Task: estimate the N12-SX result for CsK2RhCl6 in R-3 (at 6 GPa).
Answer: calculated band gap Eg 3.73 eV

Q: What does DFT-HSE06 give for MgPb4Se5 in C2/m?
A: The calculated band gap Eg is 1.04 eV.

Q: What does DD-PBE0 give for CuAu-ordered GaAlAs2 in P-4m2 (at 2 GPa)?
A: The calculated band gap Eg is 1.67 eV.

Q: What does DFT (LDA) give for GeSi13 in R3m?
A: The calculated band gap Eg is 0.52 eV.

Task: estimate the DFT-r2SCAN result for BiVO5 in C2/c (-0.75% biaxial strain in the (001) plane).
Answer: calculated band gap Eg 1.32 eV

Q: What does HLE16 give for ZnSiN2 in R3m (on the lattice of ZnGeN2)?
A: The calculated band gap Eg is 0.84 eV.

Q: What does HISS give for cubic Hf3N4 in I-43d (-1.5% uniaxial strain along [110])?
A: The calculated band gap Eg is 2.40 eV.
Experiment gives unstrained Hf3N4 (I-43d) a band gap of 2.05 eV (soft X-ray absorption and emission spectroscopy).

Q: What does DFT-HSE06 give for Al2InN3 in P3m1 (-2% uniaxial strain along [0001])?
A: The calculated band gap Eg is 2.50 eV.

Task: estimate the r²SCAN0 result for Rb2TlInO4 in P2/m (+2% biaxial strain in the (010) plane, other dimensions held).
Answer: calculated band gap Eg 3.30 eV

Task: estimate the MGGAC result for PbTlTeBr in R3m (on the lattice of TlPbTeCl).
Answer: calculated band gap Eg 1.34 eV

Task: estimate the DFT-HSE06 result for Mg2CdZnSe4 in Amm2.
Answer: calculated band gap Eg 2.56 eV

Task: estimate the DD-RSH-CAM result for double perovskite WZnBa2O6 (+3.6% biaxial strain in the (110) plane).
Answer: calculated band gap Eg 5.46 eV

Task: estimate the MGGAC result for CuPtBa in P-6m2.
Answer: calculated band gap Eg 0.00 eV

Q: What does SCAN give for TiRu4Al3 in P4/mmm?
A: The calculated band gap Eg is 0.00 eV.

Task: estimate the DFT-PBEsol result for Cu2PtNiSr4P4 in Imm2 (+2% biaxial strain in the (001) plane, other dimensions held).
Answer: calculated band gap Eg 0.00 eV

Task: estimate the N12-SX result for wurtzite InSb in P63mc.
Answer: calculated band gap Eg 0.30 eV
As measured, InSb (ZnS type, F-43m) has a band gap of 0.17 eV (298 K).

Task: estimate the DFT-PBEsol result for rock-salt TaC in Fm-3m (-1.5% biaxial strain in the (110) plane, other dimensions held).
Answer: calculated band gap Eg 0.00 eV

Task: estimate the AM05 result for Zn2Zr3Hf in P4mm.
Answer: calculated band gap Eg 0.00 eV

Task: estimate the DFT-HSE06 result for Sc2MnS2Se2 in P1.
Answer: calculated band gap Eg 2.77 eV

Q: What does DFT-r2SCAN give for Al2ZnNiCa in I4mm?
A: The calculated band gap Eg is 0.00 eV.

Task: estimate the DFT (LDA) result for Ru4Nb5Hf3 in I4/mmm (+1% uniaxial strain along [001]).
Answer: calculated band gap Eg 0.00 eV

Task: estimate the revTPSS result for SnSiC in P-3m1 (+3% uniaxial strain along [1-100], other dimensions held).
Answer: calculated band gap Eg 0.00 eV

Q: What does DFT-HSE06 give for La2Ag2SiGa in P3m1?
A: The calculated band gap Eg is 0.00 eV.

Task: estimate the r²SCAN-L result for PtV2C in R3m.
Answer: calculated band gap Eg 0.00 eV

Task: estimate the DFT-HSE06 result for Pb3CdTe4 in P4/mmm (remark: doubtful: so small a gap may close between the k-points).
Answer: calculated band gap Eg 0.09 eV

Task: estimate the DFT-HSE06 result for AlZn2Y in R-3m.
Answer: calculated band gap Eg 0.00 eV

Task: estimate the HISS result for AlMoTi6C4 in P-6m2.
Answer: calculated band gap Eg 0.00 eV

Task: estimate the DD-RSH-CAM result for SnHf3O8 in P-43m.
Answer: calculated band gap Eg 6.76 eV

Task: estimate the DFT-HSE06 result for GaS in Pnnm.
Answer: calculated band gap Eg 2.66 eV
When GaS (P63/mmc) is measured, the band gap is 2.5 eV.

Q: What does evGW@r²SCAN give for CaK2I4 in C2/m?
A: The calculated band gap Eg is 7.01 eV.

Q: What does DFT-HSE06 give for Cd2MgAsClI2 in Pm (on the lattice of MgZn2AsClI2)?
A: The calculated band gap Eg is 1.64 eV.

Q: What does PBEsol+DMFT give for ZrTiTa2Si2 in I4mm?
A: The calculated band gap Eg is 0.00 eV.